{"formula": "O2 S1 Sb1 Zr4", "sg": "P-6m2", "case": "+2.25% shear strain between [0001] and [1-100]", "xc": "WC", "calculated bandgap energy [eV]": 0.00}
{"formula": "Hg3 S4 Zn1", "sg": "Amm2", "xc": "hybrid DFT (HSE06)", "volume per atom [A^3/atom]": 24.4}
{"formula": "Au1 Na3 S2", "sg": "R32", "xc": "hybrid DFT (HSE06)", "calculated lowest direct bandgap [eV]": 3.272, "reciprocal of the direction-averaged inverse hole effective mass [m_e]": 1.582}
{"formula": "rock-salt HgS", "sg": "Fm-3m", "xc": "RPA@r2SCAN", "formation energy per atom [eV atom⁻¹]": -0.10, "experimental value": "HgS (α (cinnabar), P3121): formation enthalpy = -58.2 kJ/mol, or -0.302 eV/atom (298 K)"}
{"formula": "Ca1 O8 Sr1 Zr3", "sg": "Cm", "xc": "DFT-PBEsol", "calculated bandgap energy [eV]": 3.80}
{"formula": "carbon diselenide", "sg": "Cmce", "case": "at 0.5 GPa", "xc": "r2SCAN+D3(BJ)", "volume per atom [A^3/atom]": 27.2}
{"formula": "Al3 Co1 Ir1 Ni1 Zr3", "sg": "P-62c", "xc": "DFT-PBEsol", "calculated bandgap energy [eV]": 0.00}
{"formula": "Co1 Si1 Ta1", "sg": "F-43m", "xc": "r2SCAN+rVV10", "photon energy at which the absorption coefficient reaches 10 μm⁻¹ [eV]": 2.082, "R(589 nm) [%]": 49.38, "optical constant n at 589 nm": 5.681, "extinction coefficient at 589 nm": 0.503, "optical constant n at 193 nm": 1.930, "extinction coefficient at 193 nm": 2.683}
{"formula": "wolframite-type gallium tantalate", "sg": "P2/c", "case": "+3% biaxial strain in the (001) plane, other dimensions held", "xc": "DFT (r2SCAN)", "remark": "doubtful: two programs disagree under PBEsol", "elastic strain energy [meV/atom]": 28.23}
{"formula": "O5 Pd3 Sr2", "sg": "Cmmm", "case": "at 15 GPa", "xc": "OFR2", "remark": "doubtful", "electronic density of states near the Fermi level (within about 0.2 eV) [states/eV per atom]": 0.582}
{"formula": "As2 Ba1 Sb1", "sg": "C2/m", "xc": "hybrid DFT (HSE06)", "remark": "doubtful: it includes the strain energy of another functional's geometry", "formation energy per atom [eV atom⁻¹]": -0.73}
{"formula": "lutetium monotelluride", "sg": "P63/mmc", "xc": "DFT-PBEsol", "volume per atom [A^3/atom]": 26.4, "experimental value": "LuTe (Fm-3m): volume = 26.48 Å³/atom (diffraction)"}
{"formula": "monochlorosilane", "sg": "Cmc21", "xc": "HSE06+D3", "volume per atom [A^3/atom]": 16.9}
{"formula": "Ir1 Os2", "sg": "C2/m", "xc": "DFT-PBEsol", "formation energy per atom [eV atom⁻¹]": 0.06}
{"formula": "Fe1 Pd4 Sc5", "sg": "P4/mmm", "xc": "DFT-PBEsol", "lowest zone-center optical phonon frequency (negative if imaginary) [cm⁻¹]": 47.93}
{"formula": "Ni3 Rh1 Ru4", "sg": "P2/m", "xc": "MACE-MPA-0 (machine-learned potential)", "formation energy per atom [eV atom⁻¹]": 0.15}
{"formula": "B2 Hf1 W1", "sg": "Amm2", "xc": "DFT (r2SCAN)", "remark": "doubtful", "average vF [10⁵ m/s]": 4.987}
{"formula": "Be2Cd3SSe4", "sg": "Imm2", "xc": "DFT-PBEsol", "transverse sound velocity vt of the polycrystalline aggregate [km s⁻¹]": 2.188, "Debye characteristic temperature from elastic data [K]": 258.5}
{"formula": "Ir1 Mo6 Rh1", "sg": "Pm-3", "xc": "hybrid DFT (HSE06)", "calculated bandgap energy [eV]": 0.00}
{"formula": "anosovite-type tantalum(V) nitride", "case": "+1.5% uniaxial strain along [100]", "xc": "PET-OMAD-S (machine-learned potential)", "elastic strain energy [meV/atom]": 2.273, "uniaxial tensile stress (negative in compression) [GPa]": 3.825}
{"formula": "MgLuCu2", "sg": "P4/mmm", "xc": "DFT-PBEsol", "volume per atom [A^3/atom]": 17.0}
{"formula": "Cr1 Fe1 Pt6", "sg": "P4/mmm", "case": "-0.8% biaxial strain in the (110) plane", "xc": "DFT (r2SCAN)", "electronic density of states near the Fermi level (within about 0.2 eV) [states/eV per atom]": 0.975, "spin polarisation near the Fermi level [%]": 35.60, "largest single-site spin moment (m_max) [μB]": 3.543, "elastic strain energy [meV/atom]": 1.685, "mean in-plane stress (negative in compression) [GPa]": -2.495}
{"formula": "Cr7 S8", "sg": "C2/m", "case": "on the lattice of Cr7Se8", "xc": "DFT-PBEsol", "electronic density of states near the Fermi level (within about 0.4 eV) [states/eV per atom]": 0.596, "spin polarisation near the Fermi level [%]": 44.82, "largest single-site spin moment (m_max) [μB]": 3.378}
{"formula": "Co8 Fe2 Nb1 W1", "sg": "P-4m2", "case": "+2.25% biaxial strain in the (100) plane, other dimensions held", "xc": "DFT (r2SCAN)", "calculated bandgap energy [eV]": 0.00}
{"formula": "Au2 Cu5 Pt7 W2", "sg": "I-42m", "xc": "DFT-PBEsol", "volume per atom [A^3/atom]": 14.3}
{"formula": "Mg2Cd3S4Se", "sg": "Imm2", "case": "on the lattice of Mg2Zn3S4Se", "xc": "hybrid DFT (HSE06)", "mean distance to the closest neighbouring atom [Å]": 2.379, "average distance from the Cd site to its 4 nearest neighbors [Å]": 2.446}
{"formula": "Ge1 S4 Sb1 Sc1", "sg": "R3m", "xc": "rev-vdW-DF2", "formation energy per atom [eV atom⁻¹]": -0.93}
{"formula": "Ge6 Ta2 Ti1", "sg": "C222", "case": "+0.8% uniaxial strain along [001]", "xc": "DFT-PBEsol", "calculated bandgap energy [eV]": 0.00}
{"formula": "cadmium orthogermanate", "sg": "I-42d", "xc": "MACE-MPA-0 (machine-learned potential)", "lowest zone-center optical phonon frequency (negative if imaginary) [cm⁻¹]": 53.36}
{"formula": "C1 Co1 Ir2 Mg1", "sg": "P4/mmm", "xc": "DFT-PBEsol", "elastic tensor component C13 [GPa]": 130.0, "elastic tensor component C33 [GPa]": 334.6, "elastic tensor component C44 [GPa]": 99.75, "largest single-site spin moment (m_max) [μB]": 0.279, "Voigt-Reuss-Hill Poisson ratio ν_VRH": 0.280, "polycrystalline longitudinal sound velocity [km s⁻¹]": 5.582}
{"formula": "Pt2Sn3", "sg": "P21/m", "case": "-1.5% biaxial strain in the (010) plane", "xc": "DFT (r2SCAN)", "electronic density of states near the Fermi level (within about 0.2 eV) [states/eV per atom]": 0.315, "elastic strain energy [meV/atom]": 3.772, "mean in-plane stress (negative in compression) [GPa]": -1.624}
{"formula": "Co9 Fe1 Pt2", "sg": "P3m1", "case": "+3% biaxial strain in the (11-20) plane, other dimensions held", "xc": "DFT (r2SCAN)", "calculated bandgap energy [eV]": 0.00}